DFT results

crystal, space group, case, functional, result, experimental value
Ti4TeS3, P-6m2, -, PBE+U, density of states within about 0.2 eV of the Fermi level 0.583 states/eV per atom, -
Hg3S2Se, P3m1, on the lattice of Cd3S2Se, DFT-LDA, mean distance to the nearest neighbour 2.505 Å; mean distance from the Hg site to its 4 nearest neighbours 2.526 Å, -
Ca2MoWO8, I-4, -, PET-MAD-S 1.6 (machine-learned potential), shear modulus (Hill average) 38.90 GPa; Young's modulus (Hill average) 101.2 GPa; elastic constant C11 149.6 GPa; elastic constant C12 67.16 GPa; elastic constant C13 51.42 GPa; elastic constant C33 130.3 GPa, -
BaSrHfTiO6, Pmmm, uniaxial strain ε = -1.5% along [001], DFT (PBEsol), computed smallest direct gap 2.316 eV, -
HfZr2GeO8, Pm, -, SevenNet-l3i5 (machine-learned potential), volume 20.0 Å³/atom, -
BaMgF4, R-3m, -, DFT (PBE), volume 15.5 Å³/atom, "BaMgF4 (Cmc21): volume = 14.43 Å³/atom (10 K, diffraction)"
YSc2AlN4, I4/mmm, uniaxial strain ε = +3% along [100], DFT (PBEsol), "energy relative to the unstrained cell 8.676 meV/atom; uniaxial stress, positive in tension 7.846 GPa", -
RhPt, R-3m, applied [1-100]–[11-20] shear of +3.6%, DFT (PBE), density of states within about 0.2 eV of the Fermi level 1.783 states/eV per atom; mean Fermi velocity 4.074 10⁵ m/s; energy relative to the unstrained cell 5.504 meV/atom; shear stress 3.435 GPa, -
CaSrNF, R3m, "(0001) biaxial strain, ε = +0.5%", DFT (r2SCAN), computed smallest direct gap 2.207 eV, -
WCu, P4/nmm, -, DFT (PBEsol), volume 13.9 Å³/atom, -
half-Heusler TaFeSb, F-43m, -, PET-OMat-S (machine-learned potential), volume 17.6 Å³/atom, -
rocksalt tantalum carbide, -, uniaxial strain ε = +1.5% along [111], DFT (PBEsol), "density of states at the Fermi level 0.322 states/eV per atom; mean Fermi velocity 9.500 10⁵ m/s; energy relative to the unstrained cell 3.210 meV/atom; uniaxial stress, positive in tension 6.445 GPa", -
ScBiAl2O6, R3, -, mBJ, hole mass (harmonic mean over directions) 1.637 m_e, -
SnPbZrNbO6, Imm2, uniaxial strain ε = +1.5% along [100], DFT (r2SCAN), "density of states within about 0.2 eV of the Fermi level 0.251 states/eV per atom; energy relative to the unstrained cell 0.926 meV/atom; uniaxial stress, positive in tension 1.562 GPa", -
fluorite-type tin dioxide, Fm-3m, -, DFT (PBEsol), density 7.580 g/cm³; mean distance to the nearest neighbour 2.205 Å; lattice constant a 5.092 Å; mean distance from the Sn site to its 8 nearest neighbours 2.205 Å, SnO2 (P42/mnm): density = 7 g/cm³ (288 to 298 K)
B1 zinc oxide, -, "(001) biaxial strain, ε = +1.5%", GW (G₀W₀@PBE), computed band gap 1.82 eV, "unstrained ZnO (P63mc): band gap = 3.37 eV (powder, 10 K, photoluminescence)"
WMoRu6, P-6m2, -4.5% biaxial strain in the (11-20) plane, r2SCAN+SOC, density of states within about 0.2 eV of the Fermi level 0.942 states/eV per atom, -
FeCoMn, P3m1, -, DFT-LDA, density of states within about 0.2 eV of the Fermi level 1.428 states/eV per atom; mean Fermi velocity 2.874 10⁵ m/s; largest spin moment on one atom 0.004 μB, -
NbMo3, Cmmm, -, DFT (PBEsol), volume 15.8 Å³/atom, -
TiWO5, Pmn2_1, uniaxial strain ε = +2% along [010], PET-OMAD-S (machine-learned potential), volume 13.2 Å³/atom, -
Sc3GaAl2N6, Amm2, "(100) biaxial strain, ε = -2.4%", DFT (PBEsol), "hole mass (harmonic mean over directions) 0.400 m_e; energy relative to the unstrained cell 17.54 meV/atom; mean in-plane stress, positive in tension -10.31 GPa", -
Sn2SSe, Pmn2_1, "(010) biaxial strain, ε = -1.5%", rev-vdW-DF2, volume 25.5 Å³/atom, -
SnGe3, P6_3mc, "+1% biaxial strain parallel to (0001), zero out-of-plane strain", DFT (r2SCAN), "energy relative to the unstrained cell 2.257 meV/atom; mean in-plane stress, positive in tension 1.376 GPa", -
silica, P6_222, "(0001) biaxial strain, ε = +2.4%", PET-OMAD-S (machine-learned potential), volume 14.1 Å³/atom, unstrained SiO2 (P6222): volume = 13.23 Å³/atom (diffraction)